First-principles data

With rev-vdW-DF2, we obtain for GeCdSeTe (space group No. 187) (in the unit cell of GeZnSeTe) a mean nearest-neighbour distance of 2.719 angstrom and a mean Cd-site bond distance (CN = 4) of 2.775 angstrom. Calculations on GeSi₂O₆ (space group No. 5) (-1% strain applied along the [100] axis) with PET-MAD-S 1.6 (machine-learned potential) yield an average volume per atom of 12.9 Å^3/atom. With PBE+D3(BJ), we obtain for InTe (space group R3m) an elastic constant C33 of 32.89 GPa, an elastic constant C44 of 11.10 GPa and a Poisson's ratio (Voigt–Reuss–Hill average) of 0.261. Calculations on TaAlLuKO₆ (space group No. 99) with PBE (remark: doubtful) yield a CBM effective mass of 0.42 mₑ. With PBE+D3(BJ), we obtain for Ta4NiS8 (space group P-3m1) a volumetric mass density of 7.754 g/cm3, a mean nearest-neighbour distance of 2.438 angstrom, a lattice constant a of 3.311 angstrom, a unit-cell parameter c of 23.44 angstrom and a mean Ni-site bond distance (CN = 6) of 2.344 angstrom. Calculations on Tl₃AgNa₄ (space group No. 115) with WC (remark: doubtful) yield a density of states N(E) averaged over approximately EF ± 0.2 eV of 0.403 states/eV per atom. With optB88-vdW, we obtain for BiTaBr8 (space group P2/m) a hole effective mass (harmonic mean over directions) of 0.826 mₑ, a GH of 9.18 GPa, a modulus of elasticity (Hill average) of 23.88 GPa and a Poisson's ratio (Voigt–Reuss–Hill average) of 0.301. With HSE06, we obtain for a sheet of BiScSeTe2 a calculated band gap Eg of 1.31 eV. Calculations on InGa3As2Sb2 (space group P3m1) (+0.8% biaxial strain in the (0001) plane) with PBE (remark: without LO-TO splitting) yield a top zone-centre optical mode of 233 cm⁻¹. Calculations on Al₂Mg₃O₆ (space group No. 160) with PBE+D3 yield an average volume per atom of 10.7 Å^3/atom. Calculations on Cr₂GaCuSe₆ (space group No. 146) (+1% strain applied along the [0001] axis) with PBEsol yield a calculated band gap Eg of 0.00 eV. With MACE-MPA-0 (machine-learned potential), we obtain for NiLi₂As₂ (space group No. 63) an average volume per atom of 17.1 Å^3/atom. With r²SCAN, we obtain for ZrAl₂O₅ (space group No. 63) (+3% (001) biaxial strain) a hole effective mass (harmonic mean over directions) of 1.134 mₑ, a ΔE vs. the undeformed cell of 18.89 meV/atom and an average in-plane stress (tensile positive) of 8.838 GPa. With r²SCAN, we obtain for TiAlFeO₅ (space group No. 36) a net magnetization of 0.62 μB/atom. With MACE-MPA-0 (machine-learned potential), we obtain for IrPdRuSi₆ (space group No. 156) a compression modulus of 164 GPa. With PBEsol, we obtain for 8H-zinc sulphide (+2% (0001) biaxial strain) an average volume per atom of 19.8 Å^3/atom. As measured, unstrained ZnS (8-layer polytype, P63mc) has a volume of 19.71 Å³/atom (diffraction). Calculations on cubic potassium antimonide (P = 1 GPa) with r²SCAN (remark: doubtful) yield a hole effective mass (harmonic mean over directions) of 0.674 mₑ. With PBEsol, we obtain for WNb (space group No. 221) a ΔHf of -0.05 eV/atom. With rVV10, we obtain for a sheet of PbSb2Te4 a calculated band gap Eg of 0.76 eV. With r²SCAN, we obtain for gallium arsenide (GaAs) (shear strain of +4.5% between the [110] and [001] directions) a lowest zone-center optical phonon frequency (negative if imaginary) of 260.6 cm⁻¹. Calculations on NaAgO (space group I4/mmm) (started as I-4m2) with LAK yield a structural energy difference relative to the I4/mmm form of 0.00 meV/atom. Calculations on ceria (cerium dioxide) (space group No. 225) (+1.5% strain applied along the [111] axis) with PBE (remark: without LO-TO splitting) yield a top zone-centre optical mode of 414 cm⁻¹. In experiments on unstrained CeO2 (cubic fluorite, Fm-3m), the highest zone-centre phonon is 464 cm⁻¹ (ceramic, 300 K, Raman scattering). With CHGNet 0.3.0 (machine-learned potential), we obtain for Al₃Pt₂ (space group No. 164) (in the unit cell of Pt₂Ga₃) a lowest zone-center optical phonon frequency (negative if imaginary) of 44.33 cm⁻¹. Calculations on Y₂GaSc₂N₅ (space group No. 139) (-0.5% strain applied along the [100] axis) with PBEsol yield an average volume per atom of 12.3 Å^3/atom.